Computed values

When B$_2$PAs (R3m) (ε$_{biax}$ = +1.2% in the (10$\bar{1}$0) plane) is calculated with DFT (PBEsol), the lattice constant c is 16.31 Å, the density is 4.125 g/cm³, the mean distance to the nearest neighbour is 1.992 Å, the shortest distance from As to its first shell of neighbours is 2.037 Å, the longest distance from As to its first shell of neighbours is 2.101 Å and the strain normal to the (10-10) plane is -0.350 %.

When BaLaPt (P4/nmm) is calculated with DFT (PBEsol) (remark: doubtful), the lattice constant c is 7.151 Å.

We ran DFT (r2SCAN) on AgCuAu$_3$Sn$_3$ (P3m1) (ε$_{biax}$ = +3% in the (10$\bar{1}$0) plane) and found that its lattice constant c is 11.29 Å, its density is 10.83 g/cm³, its mean distance to the nearest neighbour is 2.745 Å, its shortest distance from Ag to its first shell of neighbours is 2.806 Å, its longest distance from Ag to its first shell of neighbours is 2.833 Å and its strain normal to the (10-10) plane is -4.693 %.

We ran DFT (r2SCAN) on TaNbMo$_8$ (P4/m) (ε$_{biax}$ = -0.5% in the (100) plane) and found that its lattice constant c is 3.158 Å, its density is 10.80 g/cm³, its mean distance to the nearest neighbour is 2.728 Å, its shortest distance from Ta to its first shell of neighbours is 2.763 Å, its longest distance from Ta to its first shell of neighbours is 2.778 Å and its strain normal to the (100) plane is 0.465 %.

We ran DFT (r2SCAN) on Ba2Cu2BiSbF2 (P4mm) (remark: doubtful) and found that its lattice constant c is 9.162 Å.

When BaRuPF (P4/nmm) (uniaxially strained by -1% along [100]) is calculated with DFT (r2SCAN), the lattice constant c is 9.394 Å, the density is 6.160 g/cm³, the mean distance to the nearest neighbour is 2.464 Å, the shortest distance from F to its first shell of neighbours is 2.605 Å, the longest distance from F to its first shell of neighbours is 2.877 Å and the mean transverse strain is 0.336 %.

When Co$_2$TaSi$_2$ (I4/mmm) (ε$_{biax}$ = -2.4% in the (100) plane) is calculated with DFT (r2SCAN), the lattice constant c is 9.433 Å, the density is 9.729 g/cm³, the mean distance to the nearest neighbour is 2.286 Å, the shortest distance from Ta to its first shell of neighbours is 2.773 Å, the longest distance from Ta to its first shell of neighbours is 3.014 Å and the strain normal to the (100) plane is 2.088 %.

When LiOsF$_6$ (R$\bar{3}$) is calculated with hybrid DFT (HSE06), the lattice constant c is 13.61 Å, the density is 4.719 g/cm³ and the mean distance to the nearest neighbour is 1.908 Å. When it is measured, a = 5.106, c = 13.611 Å (299 K, synchrotron powder XRD).

When SiGe4 (R-3m) (-1% biaxial strain in the (11-20) plane) is calculated with hybrid DFT (HSE06), the lattice constant c is 48.23 Å, the density is 4.826 g/cm³, the mean distance to the nearest neighbour is 2.411 Å, the shortest distance from Si to its first shell of neighbours is 2.390 Å and the longest distance from Si to its first shell of neighbours is 2.404 Å.

We ran DFT (r2SCAN) on Y$_4$PdAu$_2$Zn (R$\bar{3}$m) (uniaxially strained by +1% along [11$\bar{2}$0]) and found that its lattice constant c is 24.59 Å, its density is 8.453 g/cm³, its mean distance to the nearest neighbour is 3.030 Å, its shortest distance from Pd to its first shell of neighbours is 3.003 Å, its longest distance from Pd to its first shell of neighbours is 3.085 Å and its mean transverse strain is -0.320 %.

When BaCu$_2$O$_2$ (I4$_1$/amd) (uniaxially strained by -1% along [100]) is calculated with DFT (r2SCAN), the lattice constant c is 10.10 Å, the density is 6.000 g/cm³, the mean distance to the nearest neighbour is 1.992 Å, the shortest distance from Ba to its first shell of neighbours is 2.624 Å, the longest distance from Ba to its first shell of neighbours is 2.869 Å and the mean transverse strain is 0.257 %. In experiments on unstrained BaCu2O2 (I41/amd), a = 5.722, c = 10.064 Å (diffraction).

We ran DFT (r2SCAN) on TaAu$_5$ (P4/mmm) (uniaxially strained by -1.5% along [100]) and found that its lattice constant c is 12.24 Å, its density is 18.47 g/cm³, its mean distance to the nearest neighbour is 2.880 Å, its shortest distance from Au to its first shell of neighbours is 2.856 Å, its longest distance from Au to its first shell of neighbours is 2.949 Å and its mean transverse strain is 0.617 %.

When gurimite (barium orthovanadate) (uniaxially strained by +1% along [1$\bar{1}$00]) is calculated with DFT (r2SCAN), the lattice constant c is 21.30 Å, the density is 5.134 g/cm³, the mean distance to the nearest neighbour is 1.932 Å, the shortest distance from V to its first shell of neighbours is 1.703 Å, the longest distance from V to its first shell of neighbours is 1.723 Å and the mean transverse strain is -0.285 %. When unstrained Ba3V2O8 (R-3m) is measured, a = 5.78, c = 21.34 Å (single crystal, 298 K) and the density is 5.14 g/cm³.

We ran DFT (r2SCAN) on Ti$_2$AlC MAX phase (ε$_{biax}$ = +4.5% in the (10$\bar{1}$0) plane) and found that its lattice constant c is 14.33 Å, its density is 3.753 g/cm³, its mean distance to the nearest neighbour is 2.320 Å, its shortest distance from C to its first shell of neighbours is 2.091 Å, its longest distance from C to its first shell of neighbours is 2.152 Å and its strain normal to the (10-10) plane is -1.523 %. When unstrained Ti2AlC (211 MAX phase, P63/mmc) is measured, the density is 4.1 g/cm³. When unstrained Ti2AlC (211 MAX, P63/mmc) is measured, c = 13.6 Å (powder).

When C10H12P2O4 (P-1) (at 2 GPa) is calculated with r²SCAN+D3(BJ) (remark: doubtful), the lattice constant c is 8.783 Å.

When Sc$_5$RhPd$_4$ (P4/mmm) (ε$_{biax}$ = -2% in the (100) plane) is calculated with DFT (r2SCAN), the lattice constant c is 16.09 Å, the density is 7.197 g/cm³, the mean distance to the nearest neighbour is 2.821 Å, the shortest distance from Rh to its first shell of neighbours is 2.795 Å, the longest distance from Rh to its first shell of neighbours is 2.795 Å and the strain normal to the (100) plane is 2.417 %.

We ran DFT (r2SCAN) on YAlCO (R-3m) (-2.4% uniaxial strain along [11-20]) and found that its lattice constant c is 31.18 Å, its density is 4.535 g/cm³, its mean distance to the nearest neighbour is 2.028 Å, its shortest distance from O to its first shell of neighbours is 1.821 Å, its longest distance from O to its first shell of neighbours is 1.821 Å and its mean transverse strain is 0.544 %.

When HfFe$_6$Ge$_6$ (P6/mmm) (ε$_{biax}$ = -2.4% in the (10$\bar{1}$0) plane) is calculated with DFT (PBEsol), the lattice constant c is 7.761 Å, the density is 9.529 g/cm³, the mean distance to the nearest neighbour is 2.432 Å, the shortest distance from Ge to its first shell of neighbours is 2.399 Å, the longest distance from Ge to its first shell of neighbours is 2.651 Å and the strain normal to the (10-10) plane is 2.302 %. Measurements on unstrained HfFe6Ge6 (P6/mmm) find a = 5.025, c = 8.015 Å (diffraction).

We ran DFT (r2SCAN) on V$_6$Ga$_2$C (I4/mmm) and found that its lattice constant c is 6.943 Å, its density is 6.610 g/cm³, its mean distance to the nearest neighbour is 2.156 Å, its shortest distance from C to its first shell of neighbours is 1.971 Å and its longest distance from C to its first shell of neighbours is 2.036 Å.

When Sr$_2$Sc$_2$O$_5$ (P4/mmm) (uniaxially strained by -2% along [100]) is calculated with hybrid DFT (HSE06), the lattice constant c is 7.892 Å, the density is 4.394 g/cm³, the mean distance to the nearest neighbour is 2.178 Å, the shortest distance from Sc to its first shell of neighbours is 1.961 Å, the longest distance from Sc to its first shell of neighbours is 2.085 Å and the mean transverse strain is 1.007 %.

We ran DFT (r2SCAN) on YZnSn$_2$ (P4/nmm) (uniaxially strained by +2.4% along [100]) and found that its lattice constant c is 9.816 Å, its density is 6.922 g/cm³, its mean distance to the nearest neighbour is 2.957 Å, its shortest distance from Zn to its first shell of neighbours is 2.781 Å, its longest distance from Zn to its first shell of neighbours is 3.308 Å and its mean transverse strain is -0.684 %.

When Ba$_3$RhC$_3$N$_3$ (P6$_3$/m) (uniaxially strained by +0.8% along [11$\bar{2}$0]) is calculated with DFT (r2SCAN), the lattice constant c is 5.809 Å, the density is 4.541 g/cm³, the mean distance to the nearest neighbour is 1.759 Å, the shortest distance from Ba to its first shell of neighbours is 2.761 Å, the longest distance from Ba to its first shell of neighbours is 3.579 Å and the mean transverse strain is -0.239 %. In the lab, unstrained Ba3RhC3N3 (P63/m) shows a = 9.233, c = 5.816 Å (293 K, synchrotron powder diffraction).

When Be$_2$SSe (I$\bar{4}$2d) (ε$_{biax}$ = -3% in the (100) plane) is calculated with hybrid DFT (HSE06), the lattice constant c is 9.687 Å, the density is 3.573 g/cm³, the mean distance to the nearest neighbour is 2.110 Å, the shortest distance from S to its first shell of neighbours is 2.083 Å, the longest distance from S to its first shell of neighbours is 2.088 Å and the strain normal to the (100) plane is 2.251 %.

We ran r²SCAN+D3(BJ) on C8H20AsLiO4 (C2/c) and found that its lattice constant c is 11.89 Å, its density is 1.434 g/cm³, its mean distance to the nearest neighbour is 1.209 Å, its β of the conventional cell is 96.19 °, its shortest distance from C to its first shell of neighbours is 1.087 Å and its longest distance from C to its first shell of neighbours is 1.100 Å.